pyrite-type magnesium ditelluride | hybrid DFT (HSE06) | computed smallest valence-to-conduction band separation at the same k-point 1.89 eV
potassium magnesium telluride (K6MgTe4) [P63mc] | hybrid DFT (HSE06) | computed smallest valence-to-conduction band separation at the same k-point 2.73 eV
manganese scandium oxide (MnSc2O4) [Fd-3m] | hybrid DFT (HSE06) | computed smallest valence-to-conduction band separation at the same k-point 4.48 eV | crystallographic density D_x 4.03 g/cm^3 | signed distance to the hull of all other phases (positive above) 1 meV atom⁻¹
CdIn2GeP4 [I-42m] | hybrid DFT (HSE06) | computed smallest valence-to-conduction band separation at the same k-point 1.58 eV | computed band gap with SOC 1.56 eV
Mg2SnSiN4 [Pmn21] | hybrid DFT (HSE06) | computed smallest valence-to-conduction band separation at the same k-point 3.06 eV
CaSb2Te4 [R-3m] | hybrid DFT (HSE06) | computed smallest valence-to-conduction band separation at the same k-point 0.87 eV
ordered InAs0.5P0.5 [P-4m2] | hybrid DFT (HSE06) | computed smallest valence-to-conduction band separation at the same k-point 0.82 eV
InSbSe3 [Pnma] | HSE06+D3 | computed smallest valence-to-conduction band separation at the same k-point 1.69 eV | crystallographic density D_x 6.16 g/cm^3 | signed distance to the hull of all other phases (positive above) -12 meV atom⁻¹ [expt.: band gap 0.92 eV (optical measurement); InSbSe3 (α, orthorhombic): density 6.16 g/cm³]
HgFe2(AsO4)2(OH)2 [P21/c] | r2SCAN+U | computed smallest valence-to-conduction band separation at the same k-point 2.81 eV
SiSe2 [I-42d] | HSE06+D3 | computed smallest valence-to-conduction band separation at the same k-point 3.03 eV | computed band gap with SOC 2.95 eV | crystallographic density D_x 4.25 g/cm^3 | signed distance to the hull of all other phases (positive above) 5 meV atom⁻¹ [expt.: SiSe2 (Ibam): density 3.65 g/cm³; SiSe2 (phase not stated): band gap 2.4 eV]
LuBi2O4Cl [P4/mmm] | hybrid DFT (HSE06) | computed smallest valence-to-conduction band separation at the same k-point 2.66 eV
clinoenstatite-type magnesium metagermanate | hybrid DFT (HSE06) | computed smallest valence-to-conduction band separation at the same k-point 4.73 eV | computed band gap with SOC 4.59 eV [expt.: MgGeO3 (Pbca): optical gap 5.68 eV (polycrystal, 295 K, diffuse reflectance)]
stannite Cu2ZnSiTe4 | hybrid DFT (HSE06) | computed smallest valence-to-conduction band separation at the same k-point 1.11 eV [expt.: band gap 1.47 eV (stannite, 300 K, direct)]
MgHgSi2P4 [I-4] | hybrid DFT (HSE06) | computed smallest valence-to-conduction band separation at the same k-point 2.22 eV | computed band gap with SOC 2.19 eV
Nd2GeO5 [P21/c] | hybrid DFT (HSE06) (remark: 4f levels left out) | computed smallest valence-to-conduction band separation at the same k-point 5.69 eV | computed band gap with SOC 5.68 eV
Ca2ScNbO6 [P21/c] | hybrid DFT (HSE06) | computed smallest valence-to-conduction band separation at the same k-point 4.97 eV | computed band gap with SOC 4.95 eV | crystallographic density D_x 4.29 g/cm^3 | signed distance to the hull of all other phases (positive above) -21 meV atom⁻¹